Computed values

the lithium sodium tantalum oxide LiNaTa$_{2}$O$_{6}$ (P4/mmm) was studied in GGA-PBE (remark: without LO-TO splitting), where its top optical phonon equals 891 cm⁻¹.

the zinc titanium tin oxide Zn$_{2}$TiSnO$_{6}$ (C2/m) was studied in GGA-PBE (remark: without LO-TO splitting), where its top optical phonon equals 716 cm⁻¹.

Within MACE-MPA-0 (machine-learned potential), WSiGe (P3$_{2}$12) (remark: without LO-TO splitting) is found to have a top optical phonon of 327 cm⁻¹.

the vanadium tantalum hafnium carbide VTaHfC$_{3}$ (P3m1) was studied in PET-OMat-S (machine-learned potential) (remark: without LO-TO splitting), where its top optical phonon equals 641 cm⁻¹.

2H delafossite CuAlO$_{2}$ (P = 4 GPa) was studied in GGA-PBEsol (remark: without LO-TO splitting), where its top optical phonon equals 853 cm⁻¹. Experimentally, CuAlO2 (delafossite, R-3m) at ambient pressure has a highest zone-centre phonon of 767 cm⁻¹ (powder, Raman spectroscopy).

zinc blende ZnSe (F$\bar{4}$3m) was studied in GGA-PBE (remark: without LO-TO splitting), where its top optical phonon equals 194 cm⁻¹. Measurements on it find a highest zone-centre phonon of 205 cm⁻¹ (zinc blende, powder, 300 K, Raman scattering).

A sheet of GaSbSeTe2 was studied in GGA-PBE (remark: without LO-TO splitting), where its top optical phonon equals 250 cm⁻¹.

Within PET-OMat-S (machine-learned potential), the titanium vanadium oxide TiVO$_{4}$ (Pc) (remark: without LO-TO splitting) is found to have a top optical phonon of 756 cm⁻¹.

Within PBE+D3(BJ), the indium gallium selenide In$_{3}$GaSe$_{4}$ (Cm) (+1.2% uniaxial strain parallel to [010]) (remark: without LO-TO splitting) is found to have a top optical phonon of 251 cm⁻¹.

A15 Zr3Au (Pm-3n) was studied in EAM (force field) (remark: without LO-TO splitting), where its top optical phonon equals 264 cm⁻¹.

intermetallic Ni$_{3}$Pd (C2/m) was studied in MACE-MPA-0 (machine-learned potential) (remark: without LO-TO splitting), where its top optical phonon equals 265 cm⁻¹.

HfZrMo4N6 (P312) was studied in GGA-PBEsol (remark: without LO-TO splitting), where its top optical phonon equals 607 cm⁻¹.

intermetallic GaPt$_{7}$ (Fm$\bar{3}$m) was studied in GFN1-xTB (tight binding) (remark: without LO-TO splitting), where its top optical phonon equals 167 cm⁻¹.

Ce$_{2}$SnSiO$_{8}$ (I$\bar{4}$m2) was studied in SevenNet-0 (machine-learned potential) (remark: without LO-TO splitting), where its top optical phonon equals 821 cm⁻¹.

Within PET-OMat-S (machine-learned potential), the strontium cadmium phosphide SrCdP (P$\bar{6}$m2) (remark: without LO-TO splitting) is found to have a top optical phonon of 235 cm⁻¹.

Sr2HfNbO6 (P4/mmm) was studied in MACE-MPA-0 (machine-learned potential) (remark: without LO-TO splitting), where its top optical phonon equals 689 cm⁻¹.